| Compound | Symmetry | System | Method | Remark | Result | measured |
|---|---|---|---|---|---|---|
| ordered AlAs$_{0.5}$Sb$_{0.5}$ | R3m | -0.75% biaxial strain parallel to (0001) | r²SCAN | - | energy relative to the unstrained cell 1.367 meV/atom; mean in-plane stress, positive in tension -1.082 GPa | - |
| nickel | I4/mmm | under 4 GPa | AM05 | - | density of states within about 0.2 eV of the Fermi level 1.454 states/eV per atom; mean Fermi velocity 3.094 10⁵ m/s; spin polarisation near the Fermi level -66.27 %; largest spin moment on one atom 0.586 μB | Ni (Fm-3m) at ambient pressure: ordered moment 0.62 μB (for Ni, neutron scattering) |
| La$_4$B$_2$N$_5$ | C2/m | - | GGA-PBEsol | - | volume 14.5 Å³/atom | - |
| Ca$_3$SeTe$_2$ | P$\bar{6}$m2 | - | r²SCAN | - | energy of formation -1.95 eV/atom | - |
| AlGaInP$_3$ | P3m1 | +1% biaxial strain parallel to (0001) | HSE06@PBE | - | calculated smallest direct gap 1.849 eV | - |
| GaAlBaO$_3$F$_2$ | P$\bar{6}$2c | - | GGA-PBEsol | - | energy of formation -2.96 eV/atom | - |
| ordered Hf$_{0.5}$Ti$_{0.5}$GeO$_4$ | C2/m | +1% biaxial strain parallel to (010) | r²SCAN | - | volume 10.5 Å³/atom | - |
| CoSrKO$_3$ | Cmce | - | r²SCAN | - | net moment 0.00 μB/atom | - |
| Ge$_2$Sb$_2$Se$_2$Te$_3$ | Cm | +3% biaxial strain parallel to (001) | LDA | - | mean in-plane stress, positive in tension 3.046 GPa | - |
| SiGe | Cm | - | GGA-PBE | - | calculated band gap 0.52 eV | Si0.5Ge0.5 (alloy, amorphous): optical gap 1.43 eV (film, hydrogenated a-Si,Ge:H, about 50 at.% Ge, magnetron sputtered, Tauc plot) |
| cadmium telluride | - | uniaxial strain ∥ [111]: -0.5% | MACE-MPA-0+D3(BJ) (machine-learned potential) | - | volume 35.0 Å³/atom | unstrained CdTe (F-43m): volume 34.01 Å³/atom (diffraction) |
| sodium peroxide | Immm | -3.6% biaxial strain parallel to (010) | r2SCAN+D3(BJ) | - | hole mass (harmonic mean over directions) 2.598 m_e; energy relative to the unstrained cell 12.11 meV/atom; mean in-plane stress, positive in tension -4.306 GPa | - |
| MoSnW$_2$Se$_4$Te$_4$ | Cm | - | rev-vdW-DF2 | - | energy of formation -0.17 eV/atom | - |
| Ni$_2$Pt | P2/m | +1% biaxial strain parallel to (001) | GGA-PBEsol | - | net moment 0.55 μB/atom | - |
| rhombohedral BTO | - | +3% biaxial strain parallel to (0001) | GW (G0W0@PBE) | - | calculated smallest direct gap 5.047 eV | unstrained BaTiO3 (tetragonal, P4mm): smallest direct gap 3.13 eV (single crystal, 298 K, from k^2 extrapolation, optical absorption edge) |
| HgCd$_2$S$_2$Se | P3m1 | +0.8% biaxial strain parallel to (0001) | Stillinger-Weber (force field) | - | volume 26.1 Å³/atom | - |
| ordered NbW$_{0.5}$Mo$_{0.5}$S$_4$ | P3m1 | +1% biaxial strain parallel to (0001) | r2SCAN+D3(BJ) | doubtful | density of states within about 0.4 eV of the Fermi level 0.345 states/eV per atom | - |
| AlCoMnSi | F$\bar{4}$3m | uniaxial strain ∥ [111]: +0.75% | GGA-PBE | doubtful | density of states within about 0.2 eV of the Fermi level 0.743 states/eV per atom | - |
| ordered In$_{0.5}$Al$_{0.5}$P$_{0.5}$As$_{0.5}$ | P3m1 | - | GGA-PBE | - | energy of formation -0.35 eV/atom | - |
| MgZnGe2O6 | R3 | - | HSE06@PBE | - | calculated smallest direct gap 4.935 eV | - |
| ordered InSb$_{0.5}$As$_{0.5}$ | P$\bar{4}$m2 | - | r2SCAN0 | doubtful: the run may have ended in a false, metastable or unconverged electronic or spin state | calculated smallest direct gap 0.351 eV | InSb0.5As0.5 (alloy, zinc blende, F-43m): band gap 0.11 eV (film, 5 K, magneto-infrared transmission) |
| Zr$_2$LaNaO$_6$ | Imm2 | - | rSCAN | - | calculated band gap 4.34 eV | - |
| beryllium selenate | I$\bar{4}$ | at the lattice parameters of BeSO$_4$ | LAK | doubtful | hole mass (harmonic mean over directions) 2.565 m_e | - |
| yttrium tantalate | P$\bar{4}$m2 | - | r²SCAN | - | lattice constant a 3.568 Å; lattice constant c 5.385 Å; density 8.085 g/cm³; mean distance to the nearest neighbour 2.099 Å; shortest distance from Ta to another atom 2.022 Å | YTaO4 (phase not stated): density 7.5 g/cm³ (Nb-activated phosphor) |